compound; space group; case; theory; remark; result; measured
AgCo7; P1, no. 1; Au substituting for Ag, 1 in 4; DFT-PBEsol; -; "density of states within about 0.4 eV of the Fermi level 0.991 states/eV per atom; spin polarisation near the Fermi level -60.49 %; net spin moment of the cell 44.93 μB; largest spin moment on one atom 1.669 μB"; -
NbRh; P2/m; Co substituting for Rh (site 2 of 2), 1 in 12; DFT-PBEsol; -; density of states within about 0.4 eV of the Fermi level 0.961 states/eV per atom; -
HO2SrV; P4/mmm, no. 123; Ni substituting for vanadium, 1 in 8; DFT (r2SCAN); -; "density of states within about 0.4 eV of the Fermi level 0.245 states/eV per atom; spin polarisation near the Fermi level 97.13 %; net spin moment of the cell 15 μB; largest spin moment on one atom 1.522 μB"; -
HfRh2Zn; Fm-3m, no. 225; neutral Zn vacancy defect, 32-atom cell; hybrid DFT (HSE06); -; density of states within about 0.4 eV of the Fermi level 0.180 states/eV per atom; -
ZrNbCGe; P-3m1; -; hybrid DFT (HSE06); -; density of states within about 0.4 eV of the Fermi level 0.311 states/eV per atom; -
Cu4HfIr; F-43m, no. 216; neutral Cu on the Ir site, 24-atom cell; DFT (r2SCAN); -; density of states within about 0.4 eV of the Fermi level 0.523 states/eV per atom; -
Mo3Pd13; Amm2; neutral Mo vacancy (next to 1 Mo and 11 Pd), 32-atom cell; DFT-PBEsol; -; density of states within about 0.4 eV of the Fermi level 0.993 states/eV per atom; -
Au3NbZr4; P4/mmm, no. 123; -; vdW-DF2; -; density of states within about 0.4 eV of the Fermi level 1.111 states/eV per atom; -
ordered Ta0.2Nb0.8C; R-3m, no. 166; -; r2SCAN+SOC; -; density of states within about 0.4 eV of the Fermi level 0.345 states/eV per atom; -
B5Ir3Mo2; Imm2, no. 44; neutral B vacancy defect (site 1 of 3), 50-atom cell; hybrid DFT (HSE06); -; density of states within about 0.4 eV of the Fermi level 0.272 states/eV per atom; -
Hf2MoPd; Fm-3m, no. 225; neutral Pd vacancy defect, 32-atom cell; AM05; -; density of states within about 0.4 eV of the Fermi level 0.633 states/eV per atom; -
S3Se5Sn3V; Pm, no. 6; -; HSE06+D3(BJ); doubtful: the run may have ended in a false, metastable or unconverged electronic or spin state; "density of states within about 0.4 eV of the Fermi level 0.140 states/eV per atom; spin polarisation near the Fermi level 64.82 %; largest spin moment on one atom 1.511 μB"; -
RuRhNiAl3; P4mm; Pb substituting for Al (next to 6 Al, 4 Ni and 4 Ru), 16.7% Pb; DFT-PBEsol; -; density of states within about 0.4 eV of the Fermi level 0.381 states/eV per atom; -
C4MoSi2Ta; P3m1, no. 156; Ga substituting for Mo, 1 in 4; SOGGA; -; density of states within about 0.4 eV of the Fermi level 0.350 states/eV per atom; -
CScSnZr; P-6m2, no. 187; P substituting for C, 1 in 8; WC; -; density of states within about 0.4 eV of the Fermi level 0.352 states/eV per atom; -
AuCTi3; Cmcm, no. 63; -; MS-PBEl; -; density of states within about 0.4 eV of the Fermi level 0.704 states/eV per atom; -
V2CrCo; P4/mmm; -; DFT (r2SCAN); doubtful; "density of states within about 0.4 eV of the Fermi level 0.767 states/eV per atom; spin polarisation near the Fermi level 63.62 %; shear modulus (Hill average) 61.80 GPa; Young's modulus (Hill average) 166.3 GPa; elastic constant C11 311.1 GPa; elastic constant C12 130.4 GPa"; -
C7Hf5Ti2; P-1, no. 2; -; hybrid DFT (HSE06); -; density of states within about 0.4 eV of the Fermi level 0.100 states/eV per atom; -
Ba4O12Pb3Sc; Im-3m, no. 229; In substituting for Pb, 1 in 6; DFT-PBEsol; -; density of states within about 0.4 eV of the Fermi level 0.693 states/eV per atom; -
B20 FeGe; P213; -; hybrid DFT (HSE06); -; "density of states within about 0.4 eV of the Fermi level 0.305 states/eV per atom; spin polarisation near the Fermi level -7.20 %; largest spin moment on one atom 2.680 μB"; ordered moment 1 μB (for Fe)
Co3Fe3Ga2; Pmmm, no. 47; Pt substituting for Fe (next to 4 Fe and 4 Ga), 16.7% Pt; DFT-PBEsol; -; "density of states within about 0.4 eV of the Fermi level 0.664 states/eV per atom; spin polarisation near the Fermi level -23.73 %; net spin moment of the cell 19.64 μB; largest spin moment on one atom 2.763 μB"; -
N7NbTi3Zr3; R3m, no. 160; Hf substituting for Zr (site 2 of 3), 16.7% Hf; BEEF-vdW; -; density of states within about 0.4 eV of the Fermi level 0.410 states/eV per atom; -
Nb3Ni; Pm-3n, no. 223; neutral Ni vacancy defect, 32-atom cell; DFT-PBEsol; -; density of states within about 0.4 eV of the Fermi level 1.147 states/eV per atom; -
N4NbTa2Zr; P-6m2, no. 187; neutral N vacancy defect (next to 3 Nb and 3 Ta), 32-atom cell; MS-B86bl; -; density of states within about 0.4 eV of the Fermi level 0.345 states/eV per atom; -
TaSe3; P21/m; Fe substituting for Ta (site 2 of 2), 1 in 8; hybrid DFT (HSE06); -; "density of states within about 0.4 eV of the Fermi level 0.182 states/eV per atom; spin polarisation near the Fermi level 7.80 %; net spin moment of the cell 3.558 μB; largest spin moment on one atom 3.716 μB"; -
Al3Co3Ga; R-3m, no. 166; neutral Ga on the Co site, 28-atom cell; HSE12s; -; "density of states within about 0.4 eV of the Fermi level 0.188 states/eV per atom; spin polarisation near the Fermi level -2.37 %; net spin moment of the cell 14.78 μB; largest spin moment on one atom 1.653 μB"; -
C2HfS2Sc3; P3m1, no. 156; Se substituting for S (next to 3 Hf and 3 Sc), 1 in 8; r2SCAN+SOC; -; density of states within about 0.4 eV of the Fermi level 0.262 states/eV per atom; -
ordered In0.5Al0.5S; C2/m, no. 12; I substituting for S (2-fold site), 1 in 16; rMS-RPBEl; -; density of states within about 0.4 eV of the Fermi level 0.057 states/eV per atom; -
Mo3W4; C2/m, no. 12; -; DFT-PBEsol; -; density of states within about 0.4 eV of the Fermi level 0.548 states/eV per atom; -
Ti2WIn; P4/mmm; neutral W vacancy, 32-atom cell; DFT (r2SCAN); -; density of states within about 0.4 eV of the Fermi level 0.658 states/eV per atom; -
Zr2AgAl; P4/mmm; Tl substituting for Al, 1 in 8; DFT-PBEsol; -; density of states within about 0.4 eV of the Fermi level 0.748 states/eV per atom; -
IrMg3Pt2Y3; P31m, no. 157; neutral Mg on the Y site, 27-atom cell; DFT-PBEsol; -; density of states within about 0.4 eV of the Fermi level 0.600 states/eV per atom; -